First-principles data

DFT-LDA run on Zn2Si2Sb3As [#5] finished: volume = 25.0 Å³ per atom
vdW-DF2 run on SnNiO3 [#148], uniaxial [11-20] strain of -2.25% finished: volume = 12.3 Å³ per atom
GGA-PBEsol run on PbGaSc3 [#221] finished: volume = 25.0 Å³ per atom
HSE06 hybrid DFT run on Au2In2Sb [P-3m1], -1.5% uniaxial strain along [11-20] finished: volume = 24.2 Å³ per atom
PET-MAD-S 1.6 (machine-learned potential) run on Sc3As2S [#71], under biaxial strain of -2% in the (100) plane finished: volume = 19.1 Å³ per atom
r2SCAN+SOC run on In2TlAl2Sb5 [Imm2] finished: volume = 33.0 Å³ per atom
SevenNet-0 (machine-learned potential) run on Sc3Au2Rh [P4/mmm] finished: volume = 19.0 Å³ per atom
HSE06+D3 run on N [#20], P = 3 GPa finished: volume = 15.7 Å³ per atom
r2SCAN meta-GGA run on fcc Ir [Fm-3m], -1.6% biaxial strain in the (111) plane finished: volume = 13.9 Å³ per atom; vs lab value: unstrained Ir (Fm-3m): volume = 14.15 Å³/atom (diffraction)
PET-MAD-S 1.6 (machine-learned potential) run on AgAl2Sc3Se8 [#160] finished: volume = 23.8 Å³ per atom
DFT-LDA run on CdHg3Zn4Se8 [P3m1] finished: volume = 24.8 Å³ per atom
WC run on LuAlTa2O8 [Cmmm] finished: volume = 11.5 Å³ per atom
HSE06 hybrid DFT run on AlAu2Ag2 [#12] finished: volume = 17.0 Å³ per atom
GGA-PBEsol run on Au2Pt2Mo [#164], uniaxial [1-100] strain of -1% finished: volume = 15.8 Å³ per atom
r2SCAN meta-GGA run on RhFe2 [#227] finished: volume = 12.7 Å³ per atom
r2SCAN meta-GGA run on MgCd5SSe5 [#146] finished: volume = 27.8 Å³ per atom
PET-OMAD-S (machine-learned potential) run on SnCuSr [#194] finished: volume = 26.3 Å³ per atom
SevenNet-0 (machine-learned potential) run on Fe2Pd3Zn [P4/mmm] finished: volume = 14.3 Å³ per atom
MACE-MPA-0 (machine-learned potential) run on Ga2AgAu2La [#164] finished: volume = 20.9 Å³ per atom
r2SCAN meta-GGA run on Ru3Nb5 [#123] finished: volume = 16.4 Å³ per atom
PET-OMat-S (machine-learned potential) run on Al2GaBN4 [#82], P = 2 GPa finished: volume = 9.5 Å³ per atom
PET-OMat-S (machine-learned potential) run on Pt5La [#65] finished: volume = 19.0 Å³ per atom; vs lab value: Pt5La (P6/mmm): volume = 18.42 Å³/atom (diffraction)
PET-MAD-S 1.6 (machine-learned potential) run on Ti4Bi2Sb5As [Amm2] finished: volume = 22.0 Å³ per atom
HSE06 hybrid DFT run on Nb3Mo5 [Fmmm] finished: volume = 16.1 Å³ per atom
r2SCAN meta-GGA run on In2Al2NP3 [C2] finished: volume = 19.8 Å³ per atom
HSE06 hybrid DFT run on GaAlIr4Zr2Y2 [#21] finished: volume = 19.7 Å³ per atom
GGA-PBEsol run on PbAg2Se2O8 [#166] finished: volume = 13.7 Å³ per atom
r2SCAN meta-GGA run on K2AlH5 [P4/mmm] finished: volume = 15.4 Å³ per atom
vdW-DF-C09 run on Al2Pt2VTa [#115] finished: volume = 17.5 Å³ per atom
r2SCAN-L run on cubic TaC finished: volume = 11.2 Å³ per atom; vs lab value: volume = 11.04 Å³/atom (diffraction)
r2SCAN meta-GGA run on Rh2LaB2P [#139] finished: volume = 15.1 Å³ per atom
r2SCAN meta-GGA run on ZnCuYLa [#99] finished: volume = 23.4 Å³ per atom